DFT-HSE06 run on zircon-type neodymium chromate(V) (remark: 4f moments left out) finished: max. abs. magnetic moment per Cr atom (within atomic spheres) = 0.76 μ_B [lab value: ordered moment 0.66 μB (for Cr, 2 K, powder neutron diffraction)]
DFT-HSE06 run on PaRb6O6 (R-3, rhombohedral) finished: max. abs. magnetic moment per O atom (within atomic spheres) = 0.36 μ_B
DFT-HSE06 run on Nb2Ti2La3Ba2O15 (P-3c1, trigonal) finished: max. abs. magnetic moment per Ti atom (within atomic spheres) = 0.53 μ_B
DFT-HSE06 run on NiCs2I4 (P4/mmm, tetragonal) finished: max. abs. magnetic moment per Ni atom (within atomic spheres) = 1.60 μ_B
DFT-HSE06 run on PtCaRa2O6 (Fm-3m, cubic) finished: max. abs. magnetic moment per Pt atom (within atomic spheres) = 0.75 μ_B, max. abs. magnetic moment per O atom (within atomic spheres) = 0.18 μ_B
DFT-HSE06 run on NiRbCs2Cl6 (Fm-3m, cubic) finished: max. abs. magnetic moment per Ni atom (within atomic spheres) = 1.17 μ_B
DFT-HSE06 run on CaCr3(BO3)4 (R32) finished: max. abs. magnetic moment per Cr atom (within atomic spheres) = 2.50 μ_B
DFT-HSE06 run on K3Ag2CrF9 (P-3m1) finished: max. abs. magnetic moment per Cr atom (within atomic spheres) = 2.59 μ_B, max. abs. magnetic moment per Ag atom (within atomic spheres) = 0.33 μ_B, max. abs. magnetic moment per F atom (within atomic spheres) = 0.19 μ_B
DFT-HSE06 run on CeSr2NaF8 (I-4m2, tetragonal) finished: max. abs. magnetic moment per Ce atom (within atomic spheres) = 0.95 μ_B
DFT-HSE06 run on HgNa2KF8 (P2/m, monoclinic) finished: max. abs. magnetic moment per Hg atom (within atomic spheres) = 0.60 μ_B, max. abs. magnetic moment per F atom (within atomic spheres) = 0.48 μ_B
DFT-HSE06 run on NaMn3O8 (C2/m) finished: max. abs. magnetic moment per Mn atom (within atomic spheres) = 2.96 μ_B, max. abs. magnetic moment per O atom (within atomic spheres) = 0.34 μ_B
DFT-HSE06 run on MnCo2KCl8 (R-3, rhombohedral) finished: max. abs. magnetic moment per Mn atom (within atomic spheres) = 4.17 μ_B, max. abs. magnetic moment per Co atom (within atomic spheres) = 2.66 μ_B, max. abs. magnetic moment per Cl atom (within atomic spheres) = 0.13 μ_B
DFT-HSE06 run on Ac2SrK3O6 (C2/m, monoclinic) finished: max. abs. magnetic moment per O atom (within atomic spheres) = 0.39 μ_B
DFT-HSE06 run on FeBaO3 (P63/mmc, hexagonal) finished: max. abs. magnetic moment per Fe atom (within atomic spheres) = 3.77 μ_B
DFT-HSE06 run on ScAgRbBr6 (P312, trigonal) finished: max. abs. magnetic moment per Ag atom (within atomic spheres) = 0.30 μ_B, max. abs. magnetic moment per Br atom (within atomic spheres) = 0.17 μ_B
DFT-HSE06 run on Pb2Cu3Cl8 (C2/m) finished: max. abs. magnetic moment per Cu atom (within atomic spheres) = 0.63 μ_B
DFT-HSE06 run on Na2Mn2RhO6 (C2/m) finished: max. abs. magnetic moment per Mn atom (within atomic spheres) = 3.48 μ_B
DFT-HSE06 run on Cr3MnLi2O8 (C2/m, monoclinic) finished: max. abs. magnetic moment per Mn atom (within atomic spheres) = 2.82 μ_B, max. abs. magnetic moment per Cr atom (within atomic spheres) = 2.57 μ_B
DFT-HSE06 run on BiCa3O6 (R-3, rhombohedral) finished: max. abs. magnetic moment per O atom (within atomic spheres) = 0.38 μ_B
DFT-HSE06 run on Fe2PbCsCl8 (P-1, triclinic) finished: max. abs. magnetic moment per Fe atom (within atomic spheres) = 4.06 μ_B, max. abs. magnetic moment per Cl atom (within atomic spheres) = 0.18 μ_B
DFT-HSE06 run on Co3TeO8 (C2/m) finished: max. abs. magnetic moment per Co atom (within atomic spheres) = 0.94 μ_B
DFT-HSE06 run on LiK2F4 (C2/m, monoclinic) finished: max. abs. magnetic moment per F atom (within atomic spheres) = 0.41 μ_B
DFT-HSE06 run on Cu2FeO4 (I41/amd) finished: max. abs. magnetic moment per Fe atom (within atomic spheres) = 3.95 μ_B, max. abs. magnetic moment per Cu atom (within atomic spheres) = 0.69 μ_B, max. abs. magnetic moment per O atom (within atomic spheres) = 0.10 μ_B
DFT-HSE06 run on OsSr2LiO6 (Fm-3m, cubic) finished: max. abs. magnetic moment per Os atom (within atomic spheres) = 0.52 μ_B